PET-OMat-S (machine-learned potential) gives Sc2Sb2S3Te3 (space group Cm) a bulk modulus of 20 GPa.
DFT (PBEsol) gives tetragonal InGa2Sb3 (space group I-4m2) a volume of 30.6 Å³/atom.
GW (G0W0 from PBE) predicts that cubic potassium niobate has a calculated smallest direct gap of 3.095 eV.
PBEsol+D3(BJ) gives a 2D sheet of copper(I) iodide (+3% in-plane uniaxial strain perpendicular to the shortest lattice vector) a calculated smallest direct gap of 2.053 eV.
MACE-MPA-0 (machine-learned potential) predicts that cubic RuGe (space group Pm-3m) has a shear modulus (Hill average) of 84.57 GPa, a Young's modulus (Hill average) of 228.2 GPa, an elastic constant C11 of 422.9 GPa, an elastic constant C12 of 167.4 GPa, an elastic constant C44 of 63.78 GPa and a Poisson's ratio (Hill average) of 0.349.
GFN1-xTB (tight binding) predicts that a 2D sheet of silicon has a mean in-plane Young's modulus of the sheet of 57.01 N/m.
Measurements on unstrained MgAg (Pm-3m) find a volume of 17.64 Å³/atom (diffraction). PET-OMAD-S (machine-learned potential) gives B2 MgAg (uniaxial strain ε = +3% along [110]) a volume of 17.9 Å³/atom.
DFT (r2SCAN) gives rhombohedral ordered Ba0.5Sr0.5ZrO3 (space group R3m) a mean electron mass of 0.54 m_e.
DFT-LDA gives CsCl-type lithium auride (space group Pm-3m) a density of states within about 0.2 eV of the Fermi level of 0.255 states/eV per atom and a mean Fermi velocity of 10.71 10⁵ m/s.
PBE+U gives monoclinic NaMnW2O8 (space group P2/c) a lattice constant a of 10.03 Å, a lattice constant b of 5.898 Å, a lattice constant c of 5.053 Å and a β of the conventional cell of 92.00 °.
DFT (PBE) predicts that trigonal B6AsSb5 (space group P3m1) has a calculated smallest direct gap of 0.925 eV.
PBE+D3(BJ) gives NbMo3S8 (space group Imm2) a longest distance from Nb to its first shell of neighbours of 2.445 Å.
optB88-vdW gives monoclinic PtPd3Ge2Si2 (space group Pm) a volume of 16.2 Å³/atom.
HSE06@PBE gives Zn2SnGeO6 (space group R3) (+1.6% biaxial strain in the (0001) plane) a calculated band gap of 3.05 eV.
PBE+D3(BJ) gives hexagonal ReMo3S8 (space group P-6m2) a density of states within about 0.4 eV of the Fermi level of 0.257 states/eV per atom.
PET-OMat-S (machine-learned potential) gives tetragonal Nb3P (space group I-42m) an energy of formation of -0.63 eV/atom.